Calculated properties

| Crystal | Symmetry | System | Method | Remark | Result | expt. |
|---|---|---|---|---|---|---|
| ScAlN2 | R-3m, #166 | - | optB86b-vdW | - | calculated minimum direct band gap 2.580 eV | - |
| barium iron tantalate | P4/mmm, #123 | - | RPBE | doubtful: it includes the strain energy of another functional's geometry | formation energy per atom -2.35 eV atom⁻¹ | - |
| NbSiC2 | P3m1 | +2.4% biaxial strain in the (11-20) plane | PBE | - | out-of-plane strain ε_⊥ for the (11-20) orientation -1.372 % | - |
| CuPt-ordered Ga2PAs | R3m, #160 | - | r2SCAN | - | configurational energy relative to the ordered P3m1 structure containing 33% unlike pairs 0.077 meV atom⁻¹ | - |
| ZnWO3 | R-3c, #167 | - | PBE | - | average DOS within approximately ±0.2 eV of the Fermi level 0.417 states/eV per atom | - |
| α-cristobalite silica | - | -1.5% uniaxial strain along [001] | optB88-vdW | without LO-TO splitting | maximum zone-center phonon frequency (no LO-TO splitting) 1087 1/cm | unstrained SiO2 (P41212): highest zone-centre phonon 1196 cm⁻¹ (powder, infrared spectroscopy) |
| K2Co2B2O7 | P-31c | - | PBE+U | - | V/N 15.0 Å^3/atom | - |
| In2AlGaP4 | Pm | - | PBE | - | formation energy per atom -0.35 eV atom⁻¹ | - |
| Ga3AlIn2N6 | P31m, #157 | +3% uniaxial strain along [1-100] | r2SCAN | - | direction-averaged hole mass m_h (harmonic mean) 0.420 m0; E_strain 8.161 meV atom⁻¹; σ (uniaxial, tension positive) 6.904 GPa | - |
| 3C-silicon carbide | F-43m, #216 | - | GFN1-xTB (tight binding) | - | energy per atom referenced to the R3m structure -587.6 meV atom⁻¹ | - |
| ZnSnPSb | Pmm2 | - | PBE | without LO-TO splitting | maximum zone-center phonon frequency (no LO-TO splitting) 286 1/cm | - |
| Rb4NiAu6Si2 | R-3m, #166 | - | PBE | - | V/N 26.1 Å^3/atom | - |
| 1T-hafnium diselenide | P-3m1, #164 | - | rVV10 | - | calculated minimum direct band gap 1.353 eV | smallest direct gap 2.02 eV (1T, reflectivity) |
| SnGe2SiO8 | Cmmm, #65 | - | rigid-ion Morse (force field) | - | lowest optical-branch frequency at the BZ center (negative for an imaginary mode) 120.1 1/cm | - |
| SrPbY4O8 | Amm2 | - | PBE | - | direction-averaged hole mass m_h (harmonic mean) 1.873 m0 | - |
| B2 RhFe | Pm-3m | - | SCAN | - | magnetic moment 2.20 μB/atom | saturation moment per atom 1.85 μB (CsCl-type, polycrystal, 52.0 at.% Rh; high-temperature ferromagnetic phase, extrapolated to 0 K, magnetization) |
| Cu2C | Pnnm, #58 | - | PET-MAD-S 1.6 (machine-learned potential) | doubtful: it relaxed to a cell whose proportions differ from the given one's by over 8% | V/N 10.7 Å^3/atom | - |
| Al4P3As | Amm2, #38 | - | HSE06 | - | calculated minimum direct band gap 2.169 eV | - |
| Na2ZnVO4 | P-6m2, #187 | - | PW91 | - | V/N 13.4 Å^3/atom | - |
| InGaAl2O6 | Cm | - | HSE06@PBE | - | calculated bandgap 3.86 eV | - |
| RbNaH2O2 | Pm, #6 | - | PBE+D3 | - | formation energy per atom -1.40 eV atom⁻¹ | - |
| Mo2WO9 | P-3m1, #164 | at 2.5 GPa | PBEsol | - | V/N 13.5 Å^3/atom | - |
| yttrium monoxide | F-43m, #216 | +1% biaxial strain in the (110) plane | PBEsol | - | V/N 17.9 Å^3/atom | - |
| Pb2ZnS2Se | P3m1, #156 | - | PBE | - | V/N 25.5 Å^3/atom | - |
| GaAlP2 | P-4m2 | - | PBE | - | V/N 20.9 Å^3/atom | - |
| scandium aluminate | R32, #155 | - | PBEsol | - | calculated minimum direct band gap 4.395 eV | - |
| Ge4OS3 | Pm, #6 | -0.8% uniaxial strain along [010] | rev-vdW-DF2 | - | maximum distance from Ge to its first-shell neighbors 2.538 angstrom; mean transverse normal strain 0.409 % | - |
| Ge2Bi2Te5 | Cm, #8 | +2% biaxial strain in the (010) plane | optB88-vdW | - | E_strain 4.755 meV atom⁻¹; average in-plane normal stress (+ tensile, − compressive) 1.032 GPa | - |
| In2GaAlO6 | R3, #146 | - | r2SCAN | - | CBM effective mass 0.26 m0 | - |
| niobium pentoxide | Pmmn, #59 | - | WC | - | calculated minimum direct band gap 2.872 eV | Nb2O5 (orthorhombic, Pbam): band gap 3.5 eV |
| Na2PtH6 | Fm-3m | - | rVV10 | - | calculated bandgap 3.38 eV | - |
| Cu2MnGaSe4 | I-4 | -0.5% uniaxial strain along [001] | LDA | - | average DOS within approximately ±0.2 eV of the Fermi level 0.315 states/eV per atom; near-E_F spin polarization 99.89 %; largest local magnetic moment (spin contribution) 4.207 μ_B | - |